First-principles data

Calculations on trigonal GeSi3C3Sn [No. 156] with DFT-HSE06 yield a near-Fermi-level density of states (DOS, window half-width ≈ 0.4 eV) of 0.084 states/eV per atom.
With SCAN+rVV10, we obtain for trigonal TaMo2Si3C6 [No. 156] a formation energy of 0.06 eV per atom.
Calculations on C6H6 [Pbca] with HSE06+D3(BJ) yield a calculated electronic band gap of 5.47 eV. Experimentally, C6H6 (Pbca) has a band gap of 7.6 eV (lower end of the quoted range of measured gaps).
Calculations on rhombohedral ordered Cs1.5K1.5Sb [No. 166] with MACE-MPA-0 (machine-learned potential) yield a bulk modulus of 7 GPa.
With DFT-r2SCAN, we obtain for tetragonal CoIr2Zn [No. 99] a near-Fermi-level density of states (DOS, window half-width ≈ 0.2 eV) of 0.795 states/eV per atom, a mean carrier speed at the Fermi energy of 3.497 10⁵ m/s, a spin polarisation in the vicinity of the Fermi level of -1.62 % and a highest spin moment of any atom of 1.783 μ_B.
Calculations on C10H14O4Pt [P-1] (at 4 GPa) with r2SCAN+D3(BJ)-ATM+SOC (remark: doubtful) yield a hole conductivity effective mass (directional harmonic mean) of 1.583 m_e.
With DFT-r2SCAN, we obtain for CuSnGeO5 [C2/c] (remark: doubtful) an electron band mass of 1.52 m_e.
With OFR2, we obtain for cubic Cr2P [No. 225] a volume per atom of 13.3 A^3/atom. When Cr2P (Imm2) is measured, the volume is 12.10 Å³/atom (diffraction).
With DFT-PBEsol, we obtain for LiRhNiGa [F-43m] a near-Fermi-level density of states (DOS, window half-width ≈ 0.2 eV) of 0.352 states/eV per atom, a mean carrier speed at the Fermi energy of 5.796 10⁵ m/s, a G_VRH of 70.06 GPa, an E_VRH of 182.7 GPa, an elastic stiffness c11 of 217.7 GPa and an elastic stiffness c12 of 124.4 GPa.
With HLE16, we obtain for monoclinic N [No. 12] (remark: doubtful) a hole conductivity effective mass (directional harmonic mean) of 8.114 m_e.
With PET-OMAD-S (machine-learned potential), we obtain for Pd6InSb [P4/mmm] a G_VRH of 60.02 GPa, an E_VRH of 160.7 GPa, an elastic stiffness c11 of 254.1 GPa, an elastic stiffness c12 of 107.9 GPa, an elastic stiffness c13 of 135.4 GPa and an elastic stiffness c33 of 227.1 GPa.
With DFT-HSE06, we obtain for WCo [Pmma] a near-Fermi-level density of states (DOS, window half-width ≈ 0.4 eV) of 0.616 states/eV per atom.
With r2SCAN+D3(BJ), we obtain for CTe2 [Pbcn] (at 1 GPa) a softest optical mode frequency at q = 0 (negative if unstable) of 11.10 cm⁻¹.
With Stillinger-Weber (force field), we obtain for Cd8S5Se2Te [P3m1] a bulk modulus of 57 GPa.
With PET-OMAD-S+D3(BJ) (machine-learned potential), we obtain for monoclinic Ba2Sr2SnGeS8 [No. 6] a softest optical mode frequency at q = 0 (negative if unstable) of -45.00 cm⁻¹.
With DFT-r2SCAN, we obtain for tetragonal Mo8Cr [No. 139] a volume per atom of 15.2 A^3/atom.
With LAK, we obtain for Pb3CdSe4 [I4/mmm] a hole conductivity effective mass (directional harmonic mean) of 0.171 m_e.
Calculations on orthorhombic Na2AlF5 [No. 71] with DFT-PBEsol yield a volume per atom of 12.3 A^3/atom.
Calculations on HgCd5Se3Te3 [Pm] with DFT-HSE06 yield a volume per atom of 32.2 A^3/atom.
Calculations on trigonal Ca2TeF2 [No. 164] with DFT (LDA) (remark: doubtful) yield a hole conductivity effective mass (directional harmonic mean) of 0.546 m_e.
Calculations on tetragonal MgCd2ZnTe4 [No. 111] with DFT-PBEsol (remark: doubtful) yield an ε∞ (isotropic average) of 8.000 and a directionally averaged long-wavelength refractive index of 2.829.
With r2SCAN+rVV10, we obtain for PtV2Ge4 [R-3m] (on the lattice of PtNi2Ge4) a net magnetic moment μ of 0.61 μB/atom.
Calculations on monoclinic Cu2GeS3 [No. 9] (-1% (100) biaxial strain) with DFT-r2SCAN yield a hole conductivity effective mass (directional harmonic mean) of 0.325 m_e, a strain energy per atom of 2.125 meV per atom and an average of the two in-plane principal stresses (tension taken as positive) of -1.697 GPa.
Calculations on HP3-SiS2 (sheared by +2.4% between the [110] and [001] axes) with DD-r2SCANH yield a calculated electronic band gap of 4.96 eV.